Q: What does revPBE give for tetragonal TlS (I4/mcm)?
A: The lattice constant a is 8.211 Å and the lattice constant c is 7.064 Å.
Experiment gives it a = 7.77, c = 6.79 Å (TlSe type, polycrystal, X-ray diffraction).

Task: estimate the rev-vdW-DF2 result for rutile GeO2 (P42/mnm).
Answer: formation energy -1.8 eV/atom
In experiments on it, the formation enthalpy is -580 kJ/mol (tetragonal, 298 K).

Q: What does revTPSS give for beryl (Be₃Al₂Si₆O₁₈)?
A: The elastic constant C33 is 274 GPa, the elastic constant C44 is 61.0 GPa and the elastic constant C66 is 83.7 GPa.
Measurements on Be3Al2Si6O18 (P6/mcc) find a C33 of 265 GPa (beryl, single crystal, 298 K, sea-green natural crystal), a C44 of 66.1 GPa (hexagonal, single crystal, 298 K) and a C66 of 91 GPa (beryl, single crystal, adiabatic).

Q: What does PET-OMAD, harmonic, on a structure that the potential relaxed and DFT didn't give for SbSeI (Pnma, #62) (remark: without LO-TO splitting)?
A: The highest zone-center phonon frequency is 200 cm-1.
Experimentally, SbSeI (Pnma) has a highest zone-centre phonon of 207 cm⁻¹ (film, Raman).

Q: What does GGA-PBE give for α-Nb₂C (Pnma, #62)?
A: The volume is 14 Å³/atom.

Task: estimate the r²SCAN result for CePO₄ (P2₁/c, #14).
Answer: cohesive energy 6.37 eV per atom

Q: What does BEEF-vdW give for Tl₃AsSe₃ (R3m, #160)?
A: The volume is 33 Å³/atom.
Experimentally, it has a volume of 28.50 Å³/atom (diffraction).

Task: estimate the rev-vdW-DF2 result for CeCu₂Si₂ (I4/mmm, #139).
Answer: formation energy -0.6 eV/atom

Q: What does rVV10 give for YbB₆ (Pm3̄m, #221)?
A: The formation energy is -0.4 eV/atom.

Task: estimate the DD-RSH-CAM with spin-orbit coupling result for In4(P2S6)3 (P21/c) (on the r2SCAN+rVV10 structure).
Answer: calculated least direct gap 3.11 eV

Task: estimate the GGA-PBEsol result for Mg₄Nb₂O₉ (P3̄c1, #165) (remark: of the electrons alone, at long wavelengths).
Answer: refractive index 2.02 and birefringence 0.0204

Q: What does B3LYP give for ZnCr₂O₄ (Fd3̄m, #227) (remark: without LO-TO splitting)?
A: The highest zone-center phonon frequency is 682 cm-1.
In experiments on it, the highest zone-centre phonon is 688 cm⁻¹ (cubic spinel, single crystal, 300 K, Raman scattering).

Q: What does HSE06+D3 give for chalcopyrite ZnSnAs2 (I-42d)?
A: The Debye temperature is 291 K.
Measurements on ZnSnAs2 (I-42d) find a Debye temperature of 271 K (chalcopyrite, calorimetric, 0 K value, low-temperature specific heat).

Q: What does HSEsol give for orthorhombic YFeO₃ (remark: the highest of several in any direction)?
A: The LO phonon at Γ is 681 cm⁻¹.

Q: What does rVV10 give for ReSi (P2₁3, #198)?
A: The volume is 14 Å³/atom.
In experiments on it, the volume is 13.61 Å³/atom (diffraction).

Task: estimate the vdW-DF2 result for CuSe₃Br (Pmna, #53).
Answer: bulk modulus 20 GPa

Q: What does r2SCAN+rVV10 give for CsSbSe₂ (P2₁/c, #14)?
A: The lattice constant a is 7.569 Å, the lattice constant b is 10.193 Å, the lattice constant c is 7.477 Å and the cell angle β is 102.74 degrees.

Task: estimate the optB88-vdW result for LiZnN (F-43m).
Answer: formation energy -0.4 eV/atom
In the lab, LiZnN (F-43m) shows a formation enthalpy of -137 kJ/mol, or -0.475 eV/atom (powder, high-temperature oxide melt drop solution calorimetry).

Q: What does r2SCANh give for defect chalcopyrite HgGa2Se4 (I-4)?
A: The calculated least direct gap is 1.94 eV.
In the lab, it shows a smallest direct gap of 1.95 eV (thiogallate, 300 K, optical).

Q: What does HSEsol give for L21 Fe₂VSn?
A: The lattice constant a is 6.032 Å.
In experiments on it, a = 5.959 Å (diffraction).

Task: estimate the PBE+D3 result for LaTi₂Al₂₀ (Fd3̄m, #227).
Answer: volume 17 Å³/atom
Experiment gives LaTi2Al20 (Fd-3m) a volume of 17.52 Å³/atom (298 K, diffraction).

Task: estimate the HSE result for chalcopyrite ZnSiP2 (I-42d).
Answer: calculated least direct gap 2.00 eV
When it is measured, the smallest direct gap is 2.96 eV (298 K).

Task: estimate the HSE result for AgVO₂(IO₃)₂ (Pccn, #56).
Answer: calculated least direct gap 3.02 eV

Q: What does revTPSS give for MgAl2O4 spinel (Fd-3m)?
A: The longitudinal speed of sound is 9.55 km/s, the transverse speed of sound is 5.29 km/s and the Debye temperature is 813 K.
As measured, it has a longitudinal speed of sound of 10 km/s (298 K), a transverse speed of sound of 5.65 km/s (spinel, isotropic polycrystalline average) and a Debye temperature of 879 K (spinel, 298 K, from elastic constants, from room-temperature elastic data).

Task: estimate the PBE+D3 result for Lu5Si3 (P63/mcm).
Answer: volume 22 Å³/atom
In the lab, it shows a volume of 22.35 Å³/atom (diffraction).

Q: What does PBEsol, at 300 K with vibrations, on the crystal relaxed again in that give for BeAlSiO₄(OH) (P2₁/c, #14)?
A: The volume is 9 Å³/atom.
When it is measured, the volume is 8.67 Å³/atom (diffraction).

Task: estimate the HSE result for defect stannite HgIn₂Te₄.
Answer: lattice constant a 6.262 Å and lattice constant c 12.838 Å
Experiment gives HgIn2Te4 (I-42m) a = 6.186, c = 12.37 Å (defect stannite).

Task: estimate the an optimally tuned hybrid with spin-orbit coupling result for NaCl-type CaSe (on the r2SCAN+rVV10 structure).
Answer: calculated least direct gap 4.77 eV
When CaSe (Fm-3m) is measured, the smallest direct gap is 4.9 eV.

Q: What does PBE+U give for CdI2-type CoBr₂?
A: The spin moment of Co is 2.61 μB.
When it is measured, the ordered moment is 2.86 μB (for Co, 4.2 K).

Task: estimate the PET-OMATPES (a learned potential that was trained on r2SCAN), at its own relaxed structure and not DFT's result for Mn₂O₃ (Pbca, #61) (remark: in space group Pa-3).
Answer: volume 10 Å³/atom
As measured, Mn2O3 (Pbca) has a volume of 10.44 Å³/atom (diffraction).

Q: What does rev-vdW-DF2 give for Cu (Fm3̄m, #225)?
A: The volume is 12 Å³/atom.
Experimentally, it has a volume of 11.83 Å³/atom (diffraction).

Task: estimate the GGA-PBEsol result for CsErZnTe₃ (Cmcm, #63).
Answer: volume 35 Å³/atom
Measurements on CsErZnTe3 (Cmcm) find a volume of 35.01 Å³/atom (153 K, diffraction).